DFT results

- KGaAl4O2N4 [#119]: r2SCAN+rVV10 cell volume per atom 11 Å³ per atom
- AgBe2AlTe4 [I-4]: a search for surface states (r2SCAN+rVV10) calculated energy range of the band gap covered by surface states 0.41 eV, calculated extent of occupied surface states into the band gap 0.00 eV, calculated extent of unoccupied surface states into the band gap 0.41 eV
- samarium platinum boride (SmPt4B) [#191], (10-12)-oriented surface: r²SCAN surface energy per unit area 1.6 J/m2
- Ag7PSe6 [P213]: r²SCAN cell volume per atom 23 Å³ per atom [experiment: volume = 22.32 Å³/atom (293 K, diffraction)]
- vanadium oxide (V8O7) [#225]: r²SCAN calculated minimum direct energy gap 1.20 eV
- terbium zirconium telluride (TbZr2Te4) [#12]: r²SCAN (remark: 4f moments left out) largest atomic magnetic moment 0.26 μB, volume magnetization μ_0M 0.00 T, abs(P(E_F)) 0.00 %, energy of the lowest non-ferromagnetic order relative to the ferromagnetic state -13 meV per magnetic atom
- silver indium oxide (Ag8In3O6) [#147], (0001)-oriented surface: RPBE (remark: relaxed again to a volume 8% larger than its try's) ΔE_OH* (RPBE) 0.73 eV
- CaGe2O5 [#15]: r²SCAN cell volume per atom 11 Å³ per atom [experiment: CaGe2O5 (P1): volume = 11.28 Å³/atom (diffraction)]
- vanadium(IV) oxide [#129]: HSE net magnetic moment μ 0.0 μB per atom
- Nb3Ge5As (20-1) [#5]: r2SCAN+rVV10 surface energy per unit area 1.5 J/m2
- TaCoPtZn intermetallic [#216], elements: metals: r²SCAN lowest energy change on exchanging the positions of two dissimilar atoms 0.84 eV
- ruthenium niobium oxide (RuNbO4) [#109]: r²SCAN heat of formation -2.1 eV atom⁻¹
- KNa3Ga4O8 [P-4]: HSE heat of formation -1.9 eV atom⁻¹
- sodium magnesium aluminum telluride (NaMgAl13Te20) [#1], (1-10)-oriented surface: r2SCAN+rVV10 surface energy per unit area 0.3 J/m2
- La2Pt intermetallic [#62], (001)-oriented surface: r²SCAN surface energy per unit area 0.7 J/m2
- Os4ZnAl6Si [P4mm]: r²SCAN heat of formation -0.5 eV atom⁻¹
- TiAs2O7 [C2], neutral O vacancy, O-rich: HSE energy of formation 1.9 eV
- Y3ZrN4 [Cmmm]: r2SCAN+rVV10 (remark: 100% if the elements aren't told apart) area fraction of the dominant facet family in the Wulff shape 67 %
- Ru5ZnAl7 intermetallic [#2]: r²SCAN net magnetic moment μ 0.0 μB per atom
- BaBe(PO4)F [#14]: r²SCAN calculated bandgap 6.5 eV
- TbNiZn intermetallic [#62]: r²SCAN heat of formation -0.5 eV atom⁻¹
- magnesium orthovanadate (130) [#64]: r²SCAN ionization potential (IP) 7.7 eV
- LiSbS2 (101) [#62]: r2SCAN+D4 surface energy per unit area 0.4 J/m2
- thallium lanthanum oxide (TlLaO3) [#185]: the study of doping limits (r2SCAN, against HSE06's band edges) VBM-referenced Fermi energy at the hole-doping limit 1.00 eV, E_CBM − E_pin for n-type doping -0.52 eV, lesser of the p-type doping limit above E_V and the n-type doping limit below E_C -0.52 eV